Computed values

CrWV2Ta2 (P4mm) by r2SCAN → cell volume per atom 15.0 Å^3/atom
AlGa3SbAs3 (P3m1) by GFN1-xTB (tight binding) → cell volume per atom 24.6 Å^3/atom
CaCdSi (Cmcm) by AM05 → calculated bandgap 0.00 eV
O1-NiO2 (P-3m1), +1.5% uniaxial strain along [1-100] by PET-MAD-S 1.6+D3(BJ) (machine-learned potential) → cell volume per atom 10.0 Å^3/atom
MoNb2Hf (P4/mmm), +4.5% [001]/[100] shear strain by HSE06 → calculated bandgap 0.00 eV
ZnO (P63mc), (11-20) biaxial strain, ε = -1% by r2SCAN → calculated minimum vertical band gap 1.140 eV; vs experiment: unstrained ZnO (wurtzite, P63mc): band gap 3.37 eV
CsClF6 (R-3), (0001) biaxial strain, ε = -0.8% by SevenNet-l3i5 (machine-learned potential) → cell volume per atom 18.5 Å^3/atom
Cu3Ba2S5 (Cmmm), (001)-plane biaxial strain: +3%, cell clamped out of plane by HISS (remark: doubtful: it relaxed to a cell whose proportions differ from the given one's by over 8%) → density of electronic states g(E) within roughly 0.2 eV on either side of the Fermi level 0.095 states/eV per atom, strain energy 19.77 meV/atom, mean biaxial stress (tension positive) 3.955 GPa
Cu2Pt3Sr (P6/mmm) by PBEsol → Voigt–Reuss–Hill shear modulus 70.40 GPa, isotropic Young's modulus in the Voigt–Reuss–Hill (VRH) scheme 183.4 GPa, elastic stiffness c11 251.4 GPa, elastic stiffness c12 106.4 GPa, elastic stiffness c13 103.0 GPa, elastic stiffness c33 264.1 GPa
W4Nb2TaAg (C2/m) by BEEF-vdW → density of electronic states g(E) within roughly 0.2 eV on either side of the Fermi level 0.801 states/eV per atom
PbZnTe2 (Cm) by r2SCAN+rVV10 → highest phonon frequency at q = 0 for the cell used in the calculation 211.8 cm⁻¹
TaNiSi (F-43m), at 20 GPa by MACE-MPA-0 (machine-learned potential) → cell volume per atom 13.9 Å^3/atom
In2Si2S3O3 (P1) by HLE16 → mean clamped-ion dielectric constant 4.839, long-wavelength index of refraction (isotropic average) 2.200
gamma-Ni2SiO4, (111)-plane biaxial strain: +3%, cell clamped out of plane by LDA+U → highest spin magnetic moment among all atomic sites 1.759 μB; vs experiment: unstrained Ni2SiO4 (Pnma): ordered moment 2.03 μB (for Ni, 2 K, neutron powder diffraction)
BiScK2Te4 (P2/m) by AM05 → cell volume per atom 34.3 Å^3/atom
MgAs2 (I4122) by PET-OMat-S (machine-learned potential) → cell volume per atom 24.9 Å^3/atom
Mg4Sb5As3 (P1) by PBEsol → harmonic mean of the directional hole effective masses 0.704 m0, Voigt–Reuss–Hill shear modulus 12.68 GPa, isotropic Young's modulus in the Voigt–Reuss–Hill (VRH) scheme 34.08 GPa, highest phonon frequency at q = 0 for the cell used in the calculation 290.4 cm⁻¹, E_mix (ref. MgSb2 and MgAs2, both Pna21) 7.370 meV/atom, polycrystalline Poisson's ratio ν (Hill average) 0.344
CaPdAg4 (F-43m), -1% biaxial strain in the (111) plane by HSE06 → calculated bandgap 0.00 eV
VMoTe4 (P-6m2), -1.5% uniaxial deformation along [1-100] by r2SCAN+rVV10 → net magnetic moment μ 0.17 Bohr magnetons per atom
V4Nb2N3 (C2) by LDA → E_f -1.16 eV atom⁻¹
SrMg2Sb2O8 (R-3) by r2SCAN+D3(BJ) (remark: without LO-TO splitting) → maximum zone-center phonon frequency (no LO-TO splitting) 797 cm⁻¹
PdTiAs (P-62m) by PBEsol → E_f -0.78 eV atom⁻¹
GeSi5 (P3m1), at a pressure of 1.5 GPa by r2SCAN (remark: doubtful: two programs disagree under PBEsol) → lattice thermal conductivity parallel to c (300 K) 56.37 W/(m K)
Y10PN (P2/m), (001) biaxial strain, ε = +2% by PET-OMat-S (machine-learned potential) (remark: without LO-TO splitting) → maximum zone-center phonon frequency (no LO-TO splitting) 360 cm⁻¹
NbRb2SeBrCl4 (I4mm) by r2SCAN+D3(BJ)-ATM → E_f -1.79 eV atom⁻¹
Hf2BSe (P63/mmc) by HSE12s+SOC → calculated bandgap 0.00 eV
Al3CuIrMo (P2/m) by HSE06 → density of electronic states g(E) within roughly 0.2 eV on either side of the Fermi level 0.347 states/eV per atom
WNb4CN4 (P-6m2) by r2SCAN-L → cell volume per atom 10.9 Å^3/atom
Pd3Sr2 (Immm) by BEEF-vdW → E_f -0.65 eV atom⁻¹
Pb3Se4 (Pbam) by PBEsol (remark: doubtful: it relaxed to a cell whose proportions differ from the given one's by over 8%) → cell volume per atom 28.0 Å^3/atom
Ag2Rb2SeTe (P-6m2), (10-10) biaxial strain, ε = -1% by LDA (remark: without LO-TO splitting) → maximum zone-center phonon frequency (no LO-TO splitting) 181 cm⁻¹
Y6C3Se2S (C2/m), +0.5% biaxial strain in the (001) plane by PET-MAD-S 1.6 (machine-learned potential) → strain energy 0.588 meV/atom, mean biaxial stress (tension positive) 0.967 GPa